First-principles data

Crystal  Symmetry  Case  Functional  Remark  Result  observed
intermetallic FeIrPtGa  No. 216  -  HSE  -  net magnetic moment 1.0 μB per atom  -
HfW₂N (hafnium tungsten nitride)  No. 129  -  GGA-PBEsol  -  density 17.00 g/cm³; mean distance to the nearest neighbour 2.314 Å; lattice constant a 3.170 Å; lattice constant c 10.89 Å; mean distance from the W site to its first shell of neighbours 2.663 Å  -
ordered Ga₀.₁₂₅Al₀.₈₇₅Sb₀.₂₅As₀.₇₅  No. 6  -  DD-r2SCANH  -  calculated band gap 1.6 eV  -
Pb₆S₂SeTe₃  No. 12  ε_biax = -0.75% in the (001) plane  MN12-SX  -  calculated band gap 1.2 eV  -
Sb₃S₂  No. 139  -  HSE03+SOC  -  density of states within about 0.2 eV of the Fermi level 0.412 states/eV per atom  -
B-niobium pentoxide  -  -  r²SCAN  -  mean electron effective mass 1.25 electron masses  Nb2O5 (α): electron mass = 4 m_e (oxygen-deficient, n-type, Seebeck effect)
intermetallic CoNi₈CuSn₂  No. 156  -  HSE  doubtful: the cell isn't fully relaxed  formation energy -0.1 eV per atom  -
manganese hexafluorotitanate  No. 2  -  r²SCAN  -  elastic Debye temperature 351.0 K  -
Mg₂LuSbO₆  No. 146  -  WC  -  mean electron effective mass 0.37 electron masses  -
intermetallic IrNi₁₁  No. 189  -  r²SCAN  -  net magnetic moment 0.7 μB per atom  -
strontium nickel tungstate  No. 87  -  GGA-PBEsol  -  calculated band gap 0.8 eV  band gap = 3.3 eV (powder, UV-vis diffuse reflectance)
cadmium sulfide  No. 156  -  evGW0@r2SCAN  -  calculated band gap 2.2 eV  CdS (P63mc): band gap = 2.58 eV (at 1.3 K)
ordered HfTaS₂.₅Se₁.₅  No. 156  under 1.5 GPa pressure  rev-vdW-DF2  -  volume 21 Å³ per atom  -
LaLuCu2O4  P-3m1  -  r²SCAN  -  bulk modulus 120 GPa  -
iron carbodiimide  No. 187  -  HSEsol  -  calculated band gap 0.0 eV  -
WPt2Co  Cmcm  at 2 GPa  LDA  -  density of states within about 0.2 eV of the Fermi level 0.958 states/eV per atom; spin polarisation near the Fermi level -16.70 %; largest spin moment on one atom 0.228 μB  -
In₆P₃AsSb₂  No. 156  -  WC  -  calculated band gap 0.0 eV  -
ordered MgSn₀.₇₅Ge₀.₂₅As₂  No. 1  uniaxially strained by +1% along [001]  LDA  -  mean electron effective mass 0.05 electron masses  -
C6Cl2N2S4  P21/c  at 4 GPa  rVV10  doubtful  hole mass (harmonic mean over directions) 1.239 m_e  -
Li2CdGeSe3Te  Cm  -  SOGGA  doubtful  hole mass (harmonic mean over directions) 0.385 m_e  -
LiAgSc₂Se₄ (lithium silver scandium selenide)  No. 82  -  MACE-MPA-0 (machine-learned potential)  without LO-TO splitting  highest zone-center phonon frequency 258 cm⁻¹  -
NbW₂MoS₈ (niobium tungsten molybdenum sulfide)  No. 156  -  optB86b-vdW  -  formation energy -1.0 eV per atom  -
Sc₄AsTeSe₃  No. 1  Cm atomic arrangement  MS1  -  calculated band gap 0.0 eV  -
Au₇Si₂ (gold silicide)  No. 164  -  PET-OMat-S (machine-learned potential)  without LO-TO splitting  highest zone-center phonon frequency 218 cm⁻¹  -